HfCoSi [F-43m, no. 216] by DFT-PBE → bulk modulus 158 GPa
Li$_2$TaNbO$_6$ [R3, no. 146] by DFT-PBE → density 5.873 g/cm³, mean distance to the nearest neighbour 1.940 Å, lattice constant a 5.189 Å, lattice constant c 13.96 Å, mean distance from Ta to its 6 nearest neighbours 2.013 Å, mean distance from Nb to its 6 nearest neighbours 2.012 Å
Ga$_2$Al$_3$P$_2$As$_3$ [Imm2, no. 44], (100)-oriented surface, 8.0 Å film by DFT-PBEsol → ionization energy 5.30 eV
Hf$_2$TiN$_3$ [I4/mmm, no. 139] by PW91 → density of states within about 0.4 eV of the Fermi level 0.355 states/eV per atom
RuSbS [P2$_1$/c, no. 14], (001)-oriented surface, 5.7 Å film by PET-OMAD-S (machine-learned potential) → surface energy 0.97 J/m2
tetragonal Fe2B [I4/mcm] by DFT-PBEsol → net moment 1.16 μB/atom; vs experiment: saturation moment per atom = 1.27 μB (CuAl2 type)
NbWMoSi$_6$ [Fmm2, no. 42] by r²SCAN+rVV10 → density of states within about 0.4 eV of the Fermi level 0.246 states/eV per atom
yttrium nickel borocarbide [I4/mmm, no. 139], (100)-oriented surface, 3.5 Å film by DFT-PBE → work function 4.30 eV
ordered SnSe$_{0.75}$S$_{0.25}$ [Pm-3m, no. 221] by SevenNet-0 (machine-learned potential) → energy of formation -0.42 eV/atom
ZrPtSi [Pnma, no. 62], zinc atom occupying a platinum lattice site, 1 in 8 by PET-OMat-S+D3(BJ) (machine-learned potential) → substitution energy 1.90 eV
ordered Ga$_{0.6}$Al$_{0.4}$As [Imm2, no. 44], (100)-oriented surface, 8.1 Å film by rSCAN (remark: doubtful: it includes the strain energy of another functional's geometry) → surface energy 0.76 J/m2
TiTaSi4 [C2], As substituting for Si (site 1 of 4), 1 in 20 by DFT-r2SCAN → density of states within about 0.4 eV of the Fermi level 0.419 states/eV per atom
CoNi4Si5 [Cmmm] by DFT-PBEsol → energy of formation -0.43 eV/atom
WCr2Si6 [C222] by DFT-PBE (remark: doubtful: it includes the strain energy of another functional's geometry) → energy of formation -0.30 eV/atom
CdPbO$_2$ [P4mm, no. 99], two-dimensional structure, 4 layers by rev-vdW-DF2 → cleavage energy 0.37 J/m2
PbSn$_3$O$_8$ [Cmmm, no. 65], (010)-oriented surface, 10.3 Å film by SevenNet-0 (machine-learned potential) → surface energy 0.78 J/m2
zirconium dioxide [C2/m, no. 12] by MACE-MPA-0 (machine-learned potential) → volume 15.4 Å³/atom; vs experiment: ZrO2 (P21/c): volume = 11.73 Å³/atom (298 K, diffraction)
Pt$_6$ZnAl [P4/mmm, no. 123] by DFT-PBEsol → density of states within about 0.4 eV of the Fermi level 0.681 states/eV per atom
In [I4/mmm] by DFT-PBE → density 6.950 g/cm³, mean distance to the nearest neighbour 3.330 Å, mean distance from In to its 12 nearest neighbours 3.395 Å; vs experiment: density = 7.31 g/cm³ (A6, 298 K)
InAl$_2$AsSb$_2$ [I-4m2, no. 119] by DFT (LDA) → volume 28.0 Å³/atom
NiAgAl2 [R3m], (11-20) surface, 4.3 Å film by MACE-MPA-0 (machine-learned potential) → surface energy 1.13 J/m2
ZnSnI$_6$, two-dimensional structure by DFT (LDA) → computed band gap 0.84 eV
HfZrTiGeO$_8$ [P2, no. 3] by DFT-r2SCAN (remark: doubtful) → hole mass (harmonic mean over directions) 2.253 m_e
HfZr7C2N6 [Pm] by revTPSS → density of states within about 0.4 eV of the Fermi level 0.285 states/eV per atom
MgCdSSe [P3m1, no. 156], (11-20)-oriented surface, 12.5 Å film by DFT-r2SCAN → computed smallest direct gap 2.639 eV
ordered AlP$_{0.4}$As$_{0.6}$ [Cm, no. 8], (010)-oriented surface, 4.0 Å film by DFT-PBEsol → ionization energy 5.80 eV
ordered Sc$_{0.75}$Al$_{0.25}$N [C2/m, no. 12], (010)-oriented surface, 7.8 Å film by DFT-r2SCAN → ionization energy 3.56 eV
GeBi2Te4 [R-3m], sheet, 2 layers by HSEsol → ionization energy 5.36 eV
hexagonal copper monosulfide, (0001)-oriented surface, 22.0 Å film by DFT-PBEsol → density of states within about 0.2 eV of the Fermi level 0.259 states/eV per atom
3R-molybdenum disulphide [R3m, no. 160], two-dimensional structure, 4 layers by HSE06@PBE → computed band gap 1.39 eV
tetragonal silicon disulfide, (110)-oriented surface, 7.6 Å film by MS2 → electron affinity 4.26 eV
MgYAg [P-62m, no. 189] by optB88-vdW (remark: doubtful: it includes the strain energy of another functional's geometry) → energy of formation -0.32 eV/atom